Calculated properties

TiSn2 (I4/mcm), on the lattice of MnSn2 by PBEsol → electronic density of states near the Fermi level (within about 0.2 eV) 0.823 states/eV per atom
Ge2O10Si3 (C2, no. 5) by rigid-ion Morse (force field) → average volume per atom 23.8 Å³/atom
LiNa3S4 (P-3m1, no. 164), ε_biax = -2.4% in the (0001) plane by LDA → effective mass of electrons 0.48 m_e
Sr2TiRuO6 (P4/mbm), +2% biaxial strain in the (001) plane, other dimensions held by WC → net spin moment 0.17 μB/atom
GaO3Sc (R32, no. 155) by SevenNet-0 (machine-learned potential) → B0 190 GPa
Co4Fe3Pd4Pt (Pmm2, no. 25), at the lattice parameters of Fe3Co4PtNi4 by PBEsol → calculated bandgap 0.00 eV
Al2AsP (Ima2, no. 46) by r2SCAN (remark: doubtful: it includes the strain energy of another functional's geometry) → formation energy per atom -0.68 eV/atom
CrN (P-6m2), +1.12% shear strain between [1-100] and [11-20] by PBE → electronic density of states near the Fermi level (within about 0.2 eV) 0.712 states/eV per atom, average vF 3.285 10⁵ m/s, energy difference ΔE with respect to the unstrained lattice 0.808 meV atom⁻¹, shear stress 2.828 GPa
LaO8Ta2Y (C2, no. 5), ε_biax = -0.8% in the (100) plane by PBEsol → maximum first-shell bond length around tantalum 1.958 angstrom, perpendicular strain ε⊥ along the (100) normal 0.619 %
GaAlN2 (P3m1), +0.5% biaxial strain in the (10-10) plane by PBEsol → energy difference ΔE with respect to the unstrained lattice 0.633 meV atom⁻¹, average in-plane stress (tensile positive) 1.948 GPa
BaCaO6Zr2 (P4/mmm, no. 123) by PBE (remark: doubtful) → reciprocal of the direction-averaged inverse hole effective mass 1.276 m_e
GeHfO6Sc2 (R-3, no. 148), at p = 3 GPa by PBE → calculated bandgap 2.59 eV
Si3Sn (P-4m2, no. 115), ε_biax = +1% in the (110) plane by GW (G0W0 from PBE) → calculated minimum direct energy gap 0.846 eV
S2Sn (Fd-3m, no. 227) by LAK (remark: doubtful: it includes the strain energy of another functional's geometry) → formation energy per atom -0.51 eV/atom [experiment: S2Sn (P-3m1): formation enthalpy -40 kcal/mol (298 K)]
CuMnP (P4/nmm, no. 129), +2.4% uniaxial deformation along [100] by PBE → average volume per atom 12.7 Å³/atom
fluorite O2Ti (Fm-3m, no. 225) by SCAN → average volume per atom 9.2 Å³/atom [experiment: O2Ti (P42/mnm): volume 10.41 Å³/atom (diffraction)]
W5MoN6 (P-6m2), +1.5% biaxial strain in the (0001) plane by PBEsol → electronic density of states near the Fermi level (within about 0.4 eV) 0.557 states/eV per atom
Sc2SeTe2 (R-3m, no. 166) by rev-vdW-DF2 → average volume per atom 26.9 Å³/atom
AlFeLa2O6 (P4/mmm, no. 123) by LDA+U → net spin moment 0.50 μB/atom
Cd2ZnSeTe2 (P3m1) by PBEsol → B0 47 GPa
GeN4Pb2Zr (Cm, no. 8), at p = 15 GPa by PBEsol → effective mass of electrons 0.50 m_e
TaNbC2 (P-6m2) by SevenNet-0 (machine-learned potential) → B0 239 GPa
GaSeTeTl (Fmmm, no. 69), +1% uniaxial deformation along [100] by PET-OMat-S (machine-learned potential) → average volume per atom 30.5 Å³/atom
Cu2GaInO4 (P-3m1, no. 164) by PBE → single-crystal elastic constant C33 368.9 GPa, single-crystal elastic constant C44 23.65 GPa, VRH Poisson's ratio 0.355, aggregate compressional wave velocity VP 5.522 km s⁻¹, polycrystalline shear wave velocity 2.615 km s⁻¹, ΘD (elastic) 374.5 K
Fe2IrNi5 (I4/mmm, no. 139), at p = 8 GPa by PBE → average volume per atom 11.3 Å³/atom
N2OTi2 (Cc, no. 9), ε_biax = -3.6% in the (001) plane by PBE → average volume per atom 10.2 Å³/atom
CSiSn2 (P3m1, no. 156), ε = +2.4% along [0001], all other strain components zero by r2SCAN → electronic density of states near the Fermi level (within about 0.2 eV) 0.158 states/eV per atom, average vF 3.653 10⁵ m/s
NbWSi4 (C2/m), +0.75% uniaxial strain along [010] by PBE → electronic density of states near the Fermi level (within about 0.2 eV) 0.259 states/eV per atom, energy difference ΔE with respect to the unstrained lattice 0.557 meV atom⁻¹, axial stress under uniaxial loading (tensile positive) 1.802 GPa
MgPbSSe (P3m1, no. 156), at p = 2 GPa by vdW-DF2 → calculated bandgap 1.09 eV
Cd4MgSe5 (I-4m2, no. 119), +2% uniaxial deformation along [110] by PBEsol → lattice parameter a 4.320 angstrom, c-axis lattice parameter 29.90 angstrom, density ρ 5.174 g cm⁻³, average nearest-neighbour interatomic distance 2.620 angstrom, min. Cd–1NN distance 2.639 angstrom, maximum first-shell bond length around cadmium 2.642 angstrom
Re2S7SeSn2 (Pm, no. 6) by PBE+D3(BJ) → average volume per atom 19.8 Å³/atom
CuPt-ordered AlAs2Ga (R3m, no. 160), -1.5% uniaxial deformation along [0001] by GFN1-xTB (tight binding) → average volume per atom 22.7 Å³/atom